Simulation summary

GGA-PBEsol predicts that rubidium cobalt oxide (RbCo3O6) [C2/m] has an a-axis lattice constant of 4.838 Å, a unit-cell edge length b of 8.378 Å, a lattice constant c of 6.760 Å, a crystallographic density Dx of 4.468 g/cm3, a mean distance to the closest neighbouring atom of 1.964 Å and a conventional unit cell angle β of 103.7 deg.
GGA-PBEsol predicts that ScAl2B3N6 [Cm] has an a-axis lattice constant of 11.03 Å, a unit-cell edge length b of 2.862 Å, a lattice constant c of 6.646 Å and a conventional unit cell angle β of 104.9 deg.
HSE gives Ir_Co in CoSr3C3N3 [P63/m] (site fraction 1/4) an a-axis lattice constant of 8.714 Å, a lattice constant c of 5.410 Å, an average nearest-neighbor distance at the 3-coordinate dopant site of 1.879 Å and a relative change in volume per atom of 1.383 %.
r²SCAN predicts that Br_O in hafnium silicate [I41/amd] (site fraction 1/24) has an a-axis lattice constant of 6.640 Å, a lattice constant c of 6.053 Å, an average distance from the dopant site to its nearest neighbor of 2.439 Å and a relative change in volume per atom of 4.076 %.
r²SCAN gives Ta3Ti3C4Si2 [P-3m1] an a-axis lattice constant of 3.111 Å and a lattice constant c of 17.71 Å.
r²SCAN gives Ni_Pd in antiperovskite PdCo3N (site fraction 1/8) an a-axis lattice constant of 3.779 Å, an average nearest-neighbor distance at the 12-coordinate dopant site of 2.609 Å and a relative change in volume per atom of -0.840 %.
r²SCAN predicts that Ru_Fe in intermetallic MnFe2Ga3 [Cmmm] (site fraction 1/12) (remark: doubtful: two programs disagree under PBEsol) has an a-axis lattice constant of 3.753 Å.
r²SCAN gives Ti_Cu in T′-lanthanum cuprate (site fraction 1/5) an a-axis lattice constant of 4.021 Å, a lattice constant c of 12.58 Å, an average nearest-neighbor distance at the 4-coordinate dopant site of 1.946 Å and a relative change in volume per atom of 1.152 %.
r²SCAN predicts that intermetallic FeCo6Pd2 [C2/m] has an a-axis lattice constant of 13.30 Å, a unit-cell edge length b of 2.586 Å, a lattice constant c of 7.646 Å, a crystallographic density Dx of 9.582 g/cm3, a mean distance to the closest neighbouring atom of 2.458 Å and a conventional unit cell angle β of 124.9 deg.
r²SCAN predicts that AlSi13C2Ge12 [P1] has an a-axis lattice constant of 8.481 Å, a unit-cell edge length b of 8.514 Å and a lattice constant c of 8.518 Å.
r²SCAN predicts that intermetallic Y6AuAg5 [P2/m] has an a-axis lattice constant of 5.130 Å, a unit-cell edge length b of 7.177 Å, a lattice constant c of 8.123 Å, a crystallographic density Dx of 7.430 g/cm3, a mean distance to the closest neighbouring atom of 3.105 Å and a conventional unit cell angle β of 108.4 deg.
r²SCAN gives In3PAs2 [P63mc] an a-axis lattice constant of 4.261 Å and a lattice constant c of 21.02 Å.
r²SCAN predicts that Y4P3Se [I4/mmm] has an a-axis lattice constant of 5.695 Å and a lattice constant c of 11.40 Å.
r²SCAN predicts that Zn3Cd2SSe4 [R3m] has an a-axis lattice constant of 4.092 Å and a lattice constant c of 50.50 Å.
r²SCAN gives ScZrRuIr [F-43m] an a-axis lattice constant of 6.476 Å, a crystallographic density Dx of 10.50 g/cm3, a mean distance to the closest neighbouring atom of 2.804 Å and a minimum nearest-neighbour distance of 2.804 Å.
HSE predicts that S_Br in a sheet of rhodium(III) bromide (site fraction 1/24) has an a-axis lattice constant of 6.321 Å, a geometric thickness (center to center of the outermost atoms) of 2.920 Å, an average nearest-neighbor distance at the 2-coordinate dopant site of 2.237 Å and a ΔA_atom/A_atom of -0.468 %.
r²SCAN predicts that V3Mo8 [C2/m] has an a-axis lattice constant of 9.814 Å, a unit-cell edge length b of 3.104 Å, a lattice constant c of 11.17 Å, a crystallographic density Dx of 9.306 g/cm3, a mean distance to the closest neighbouring atom of 2.680 Å and a conventional unit cell angle β of 105.2 deg.
GGA-PBEsol gives ordered InP0.6As0.4 [C2/m] an a-axis lattice constant of 6.742 Å, a unit-cell edge length b of 3.899 Å and a lattice constant c of 16.32 Å.
r²SCAN predicts that strontium lanthanum copper arsenide (SrLaCu2As2) [P-3m1] has an a-axis lattice constant of 4.191 Å and a lattice constant c of 8.637 Å.
r²SCAN gives intermetallic Mg5Pt3 [I4/mcm] an a-axis lattice constant of 10.24 Å, a lattice constant c of 5.307 Å, a crystallographic density Dx of 8.436 g/cm3, a mean distance to the closest neighbouring atom of 2.693 Å and a minimum nearest-neighbour distance of 2.653 Å.
r2SCAN+D3(BJ) predicts that Pt_Ta (13-fold site) in tantalum selenide (Ta2Se) [P4/nmm] (site fraction 1/16) has an a-axis lattice constant of 3.363 Å, a lattice constant c of 10.04 Å, an average nearest-neighbor distance at the 13-coordinate dopant site of 2.987 Å and a relative change in volume per atom of 1.239 %.
GGA-PBEsol predicts that ordered Nb2W0.5Mo0.5 [P2/m] has an a-axis lattice constant of 4.534 Å, a unit-cell edge length b of 4.544 Å, a lattice constant c of 5.366 Å, a crystallographic density Dx of 10.79 g/cm3, a mean distance to the closest neighbouring atom of 2.761 Å and an average distance from W to its 8 nearest neighbors of 2.765 Å.
HSE predicts that cesium chloride (CsCl2) [I4/mmm] has an a-axis lattice constant of 4.877 Å and a lattice constant c of 21.63 Å.
r²SCAN predicts that calcium chromium fluoride (CaCrF6) [R-3] has an a-axis lattice constant of 5.280 Å and a lattice constant c of 14.23 Å. Experimentally, it has a = 5.336, c = 14.153 Å.